r2SCAN+rVV10 predicts that Ni2Hf2GeTe5 (R-3m, No. 166) has a calculated density of 8.04 g/cm3, an E_coh per atom of 4.55 eV/atom and a density of states at the Fermi energy of 0.411 per eV per atom.
r2SCAN gives Ti4Co2Pd3Sn4 (P42/nmc, No. 137) a bulk modulus B0 of 137 GPa.
r2SCAN predicts that the AgAlF5(20-1) surface (C2/c, No. 15) (remark: may be polar) has a surface energy of 0.64 J/m^2.
r2SCAN predicts that lithium iron arsenide (P4/nmm, No. 129) has a bulk modulus B0 of 51 GPa. When it is measured, the bulk modulus is 57.3 GPa (powder, X-ray diffraction in a helium-loaded diamond anvil cell).
r2SCAN gives CuAl3O6 (Ia-3) a net magnetization of 0.00 μB/atom.
RPBE predicts that MoB2O6 (P1) (compare: mixture) has a GGA-RPBE atomic volume of 14.47 Å^3/atom and a RPBE formation energy of -2.054 eV/atom.
r2SCAN gives Sc4B (P-6m2) (remark: the magnetic order is undecided) a net magnetization of 0.46 μB/atom.
r2SCAN gives the FePd6Au(001) surface (I41/amd, No. 141) a surface energy of 1.65 J/m^2.
a learned potential, on a structure that the potential relaxed and DFT didn't gives NiPd6Se4 (P21, No. 4) a MLIP-relaxed volume (no DFT relaxation) of 16.46 Å^3/atom, a MLFF formation energy E_form of the MLFF-optimised structure without DFT re-optimisation of -0.291 eV/atom and a ΔE_MLIP vs. competing phases (MLIP-relaxed, not DFT-relaxed) of 27 meV/atom.
r2SCAN+rVV10 predicts that MoTcBr7 (P-1, No. 2) has a calculated density of 4.84 g/cm3, a formation energy ΔEcp relative to the most competing phases of 4 meV/atom and an E_coh per atom of 3.21 eV/atom.
r2SCAN+D4 predicts that the beta′-arsenic telluride(001) surface has a surface energy of 0.14 J/m^2.
r2SCAN predicts that LiMnP (Pbam, No. 55) has a calculated density of 3.15 g/cm3, a formation energy ΔEcp relative to the most competing phases of 34 meV/atom and an E_coh per atom of 3.47 eV/atom. Experimentally, LiMnP (LiMnP type, P4/nmm) has a density of 3.05 g/cm³ (measured density).
r2SCAN gives LiSc2Cr3O6(CO3)2 (P-1, No. 2) a volume per atom of 10.4 Å^3/atom.
r2SCAN gives CoNiCu3 (R-3m, No. 166) a volume per atom of 11.1 Å^3/atom.
r2SCAN gives Cr4TcMn5H10 (P4/mmm, No. 123) a net magnetization of 0.00 μB/atom.
GW (G0W0@HSE06) gives B2S3 (C2) (start: HSE06) a calculated energy band gap of 4.81 eV. Experimentally, B2S3 (phase not stated) has a band gap of 3.7 eV.
r2SCAN predicts that YSc3O6 (P21/m, No. 11) has a modulus of rigidity of 91 GPa and an E-modulus of 235 GPa.
r2SCAN+rVV10 gives LiZnIn3Bi4 (P3m1) a volume per atom of 32.4 Å^3/atom.
r2SCAN+rVV10 predicts that Co2ZrSe3 (R-3m, No. 166) has a volume per atom of 19.9 Å^3/atom.
r2SCAN+U predicts that Ga2CrO5 (C2/m, No. 12) has a formation enthalpy of -2.08 eV/atom.
r2SCAN+U predicts that NiIn2GeO6 (P1, No. 1) (remark: the magnetic order is undecided) has an energy change from FM to the most stable non-FM ordering of 0.0 meV per magnetic atom.
r2SCAN gives Ba2SrNb2As4 (P21/c, No. 14) a calculated density of 5.38 g/cm3, an E_coh per atom of 4.35 eV/atom and a density of states at the Fermi energy of 0.506 per eV per atom.
r2SCAN predicts that Hf2V5Ni3 (P4/mmm, No. 123) has a largest site-resolved magnetic moment of 1.43 Bohr magnetons, a spontaneous magnetization of 0.00 T, a magnitude of the spin polarization at the Fermi level of 0.00 % and an energy change from FM to the most stable non-FM ordering of -45 meV per magnetic atom.
r2SCAN predicts that the Ta12Mn12C5(011) surface (Imm2, No. 44) has a surface energy of 2.43 J/m^2.